DFT results

Within HSE06, RhTi2 (space group I4/mmm) (-1% (100) biaxial strain) is found to have a computed band gap of 0.0 eV. As measured, unstrained RhTi2 (phase not stated) has a band gap of 0 eV (a metal, no gap).
Cs2SeSO5 (space group P1) was studied in DD-r2SCANH, where its computed smallest direct gap equals 7.612 eV.
Within PBEsol, ScMg2Ge (space group P4/mmm) is found to have a bulk modulus of 64 GPa.
Within HSE12s, Rb4H4TeSSe2 (space group Cm) (remark: without LO-TO splitting) is found to have a highest zone-center phonon of 2701 cm⁻¹.
Ni2AgZn (space group P4/mmm) was studied in HSE06, where its density of states within about 0.2 eV of the Fermi level equals 0.188 states/eV per atom, its mean Fermi velocity equals 8.316 10⁵ m/s, its shear modulus (Hill average) equals 54.90 GPa, its Young's modulus (Hill average) equals 145.5 GPa, its elastic constant C11 equals 177.3 GPa and its elastic constant C12 equals 115.4 GPa.
Cd3BeSe4 (space group I-42m) was studied in r2SCAN, where its lowest optical phonon at the zone centre (negative if imaginary) equals 50.14 cm⁻¹.
Within HLE16, ordered Al1.5Ga0.5S1.5Se1.5 (space group R3) is found to have a computed smallest direct gap of 1.304 eV.
Within r2SCAN, PbHfSr4O8 (space group P2/m) ([001]–[010] shear strain: +4.5%) is found to have an energy relative to the unstrained cell of 6.158 meV/atom and a shear stress of 2.875 GPa.
Within PET-OMat-S (machine-learned potential), AuIrHf4 (space group P4/mmm) (uniaxial [001] strain of +2%) (remark: without LO-TO splitting) is found to have a highest zone-center phonon of 167 cm⁻¹.
orthorhombic perovskite InBiO3 (space group Pna21) (+2.4% (001) biaxial strain) was studied in PBEsol, where its lowest optical phonon at the zone centre (negative if imaginary) equals 61.76 cm⁻¹, its mean electronic relative permittivity equals 6.339 and its long-wavelength refractive index (mean over directions) equals 2.518.
Within PBEsol+D3(BJ)-ATM, CdBe3S3Se (space group Pmm2) is found to have an electron effective mass of 0.38 electron masses.
Mo3SnS7Se (space group P3m1) was studied in r2SCAN+D3(BJ), where its density equals 5.093 g/cm³, its mean distance to the nearest neighbour equals 2.457 Å, its lattice constant a equals 3.290 Å, its lattice constant c equals 24.69 Å and its mean distance from the Mo site to its 6 nearest neighbours equals 2.446 Å.
Within SevenNet-l3i5 (machine-learned potential), ZnAuNiY (space group R3m) (+1.5% (0001) biaxial strain) is found to have a volume of 19 Å³ per atom.
CoCaLiH6 (space group F-43m) was studied in HSE06, where its computed smallest direct gap equals 4.515 eV.
Within rMS-RPBEl, Ga2Fe2S5 (space group P-3m1) (uniaxial [11-20] strain of +2.4%) (remark: not the ground state) is found to have a density of states within about 0.2 eV of the Fermi level of 0.193 states/eV per atom, a spin polarisation near the Fermi level of -20.44 % and a largest spin moment on one atom of 3.491 μB.
Within MACE-MPA-0 (machine-learned potential), MoPAs (space group Cmc21) (remark: without LO-TO splitting) is found to have a highest zone-center phonon of 370 cm⁻¹.
Within r2SCAN, CdRb2F2I2 (space group I4/mmm) (-1.5% (001) biaxial strain) is found to have a strain normal to the (001) plane of 0.900 %.
Within PET-OMAD-S (machine-learned potential), Ru2WNbTa2 (space group Cmmm) (uniaxial [001] strain of -1.5%) is found to have a lowest optical phonon at the zone centre (negative if imaginary) of 106.8 cm⁻¹.
Within vdW-DF-cx, AlPdHfLi (space group F-43m) (remark: without LO-TO splitting) is found to have a highest zone-center phonon of 427 cm⁻¹.
Within r2SCAN, orthorhombic BaSi2 is found to have a lattice constant a of 9.049 Å, a lattice constant b of 6.752 Å, a lattice constant c of 11.60 Å, a density of 3.627 g/cm³, a mean distance to the nearest neighbour of 2.732 Å and a shortest distance from Ba to its first shell of neighbours of 3.391 Å. In experiments on BaSi2 (Pnma), a = 8.92, b = 6.75, c = 11.57 Å (diffraction, on the paper's own axes) and the density is 3.68 g/cm³ (orthorhombic BaSi2 type).
Within rVV10, Cl3F (space group Cmc21) is found to have a formation energy of -0.4 eV per atom.
CdHgZn2S4 (space group I-4) was studied in HSE06, where its computed smallest direct gap equals 2.057 eV.
NiAs2 (space group C2/c) was studied in HSE06, where its computed band gap equals 1.1 eV. When NiAs2 (β, rammelsbergite, marcasite type, Pnnm) is measured, the band gap is 0.05 eV (ceramic, thermal gap, approximate, from data at 400-500 K, resistivity vs temperature).
PbSr2S4 (space group P21/m) (in the Sr2GeS4 lattice) was studied in r2SCAN (remark: without LO-TO splitting), where its highest zone-center phonon equals 368 cm⁻¹.